Calculated properties

We ran DD-r2SCANH with spin-orbit coupling on PbCuScS3 in Cmcm and found that its excess of the least direct gap over the band gap by DD-r2SCANH is 0.51 eV.

We ran DFT-r2SCAN on Na3TbHg2Pb2 in Fmmm and found that its formation energy is -0.4 eV/atom.

When BiSbCl6 in Fddd is calculated with r2SCAN+rVV10, the density is 3.91 g/cm³, the energy above competing phases is 70 meV/atom and the cohesive energy is 2.74 eV/atom.

We ran DFT-HSE06 on Cs2AgScF6 in Fm-3m and found that its calculated band gap is 5.7 eV.

We ran DFT-r2SCAN on BaCeO3 in Imma and found that its formation energy is -3.4 eV/atom. Experimentally, BaCeO3 (Pnma) has a formation enthalpy of -1690 kJ/mol (298.15 K, solution calorimetry in HCl + KI).

When RhH2 in P4/nmm is calculated with the learned potential PET-MAD, at its own relaxed structure and not DFT's, the volume in a learned potential, at its own relaxed structure is 6.42 Å³ per atom, the formation energy in a learned potential, at its own relaxed structures is 0.130 eV per atom and the energy above rivals in a learned potential, at its own relaxed structures is 130 meV per atom.

When YbGaSn in P6_3/mmc is calculated with DFT-r2SCAN, the density is 8.15 g/cm³, the energy above competing phases is -3 meV/atom, the cohesive energy is 3.31 eV/atom and the states at Fermi level is 0.24 per eV per atom.

When CrN in P6_3/mmc is calculated with DFT-r2SCAN, the density is 6.20 g/cm³, the energy above competing phases is 22 meV/atom and the cohesive energy is 4.98 eV/atom. In experiments on CrN (NaCl type, Fm-3m), the cohesive energy is 5.14 eV per atom. In experiments on CrN (cubic, Fm-3m), the density is 6.14 g/cm³ (theoretical density).

When Ruddlesden–Popper Li2SrNb2O7 in I4/mmm is calculated with DFT-HSE06, the calculated least direct gap is 3.47 eV.

We ran DFT-r2SCAN on Sr2LuIn3O8 in Pmn2_1 and found that its volume is 13 Å³/atom.

When NaIrH3 in Pm-3m is calculated with DFT-PBEsol, the resistivity at 300 K of a square wire 8 nm wide is 4.1 μΩ cm.

We ran DFT-r2SCAN on LiPtSb in F-43m and found that its density is 9.30 g/cm³, its energy above competing phases is 7 meV/atom, its cohesive energy is 3.93 eV/atom and its states at Fermi level is 0.45 per eV per atom.

We ran phonons alone in PBEsol, at 300 K on TiMoNi6 in P-6m2 and found that its mean free path of electrons at 300 K is 9.2 nm.

When ZrCu in Pm-3m is calculated with DFT-PBE, the largest atomic moment is 0.20 μB, the magnetisation is 0.13 T, the size of the spin polarisation at Fermi level is 8 % and the lead of parallel spins over the best other order is 2 meV per magnetic atom.

When CsAsSe2 in C2/m is calculated with DFT-HSE06, the net magnetic moment is 0.0 μB/atom.

We ran DFT-r2SCAN on CsScTe3 in P2_1/c and found that its formation energy is -1.2 eV/atom.